Simulation summary

Formula, Space group, expt., Theory, Remark, Result
Sr2RuCuO6, I4/m, -, PBEsol, -, c13 108.4 GPa; c33 149.7 GPa; c44 40.71 GPa; maximum spin magnetic moment on a single atom 0.995 Bohr magnetons; VRH Poisson's ratio 0.330; longitudinal wave velocity of the polycrystalline aggregate 5.796 km/s
hexagonal SrCuP, No. 187, -, PBEsol, -, "c13 34.52 GPa; c33 116.9 GPa; c44 40.23 GPa; VRH Poisson's ratio 0.231; longitudinal wave velocity of the polycrystalline aggregate 5.284 km/s; speed of sound (shear waves, polycrystal) 3.127 km/s"
tetragonal KCo2Se2, No. 139, "ordered moment = 0.72 μB (single crystal, for Co, SQUID-VSM magnetisation)", r2SCAN, doubtful: it relaxed to a cell whose proportions differ from the given one's by over 8%, c13 24.23 GPa; c33 63.58 GPa; c44 18.72 GPa; maximum spin magnetic moment on a single atom 2.224 Bohr magnetons; VRH Poisson's ratio 0.267; longitudinal wave velocity of the polycrystalline aggregate 3.822 km/s
rhombohedral ZnGa4As4S, No. 160, -, PBEsol, -, "c13 34.11 GPa; c33 141.5 GPa; c44 35.98 GPa; VRH Poisson's ratio 0.253; longitudinal wave velocity of the polycrystalline aggregate 4.958 km/s; speed of sound (shear waves, polycrystal) 2.851 km/s"
rhombohedral RhCo4, No. 166, -, PBEsol, -, c13 127.3 GPa; c33 452.3 GPa; c44 100.3 GPa; maximum spin magnetic moment on a single atom 1.778 Bohr magnetons; VRH Poisson's ratio 0.287; longitudinal wave velocity of the polycrystalline aggregate 6.282 km/s
trigonal GdLa2O3, No. 164, -, r2SCAN, -, c13 104.8 GPa; c33 188.9 GPa; c44 90.33 GPa; maximum spin magnetic moment on a single atom 6.926 Bohr magnetons; VRH Poisson's ratio 0.272; longitudinal wave velocity of the polycrystalline aggregate 5.287 km/s
trigonal Pd2CuIn, No. 156, -, PBEsol, -, "c13 110.3 GPa; c33 254.0 GPa; c44 51.41 GPa; VRH Poisson's ratio 0.369; longitudinal wave velocity of the polycrystalline aggregate 4.280 km/s; speed of sound (shear waves, polycrystal) 1.952 km/s"
tetragonal Rh5CoAl4, No. 123, -, PBEsol, -, c13 169.0 GPa; c33 310.8 GPa; c44 128.6 GPa; maximum spin magnetic moment on a single atom 2.083 Bohr magnetons; VRH Poisson's ratio 0.288; longitudinal wave velocity of the polycrystalline aggregate 6.430 km/s
rhombohedral MgZn6O7, No. 160, -, PBEsol, -, c13 96.31 GPa; c33 227.6 GPa; c44 34.71 GPa; VRH Poisson's ratio 0.369
Co3Pd5Ni2, P3m1, -, r2SCAN, -, c13 130.0 GPa; c33 308.6 GPa; c44 49.93 GPa; maximum spin magnetic moment on a single atom 2.222 Bohr magnetons; VRH Poisson's ratio 0.354
rhombohedral InAl6Sb7, No. 160, -, PBEsol, -, c13 28.40 GPa; c33 99.64 GPa; c44 24.41 GPa; VRH Poisson's ratio 0.274; estimated Vickers hardness (empirical correlation) 4.176 GPa
tetragonal Fe3GaAl2, No. 123, -, PBEsol, -, c13 152.8 GPa; c33 274.5 GPa; c44 150.7 GPa; maximum spin magnetic moment on a single atom 0.776 Bohr magnetons; VRH Poisson's ratio 0.270; longitudinal wave velocity of the polycrystalline aggregate 6.890 km/s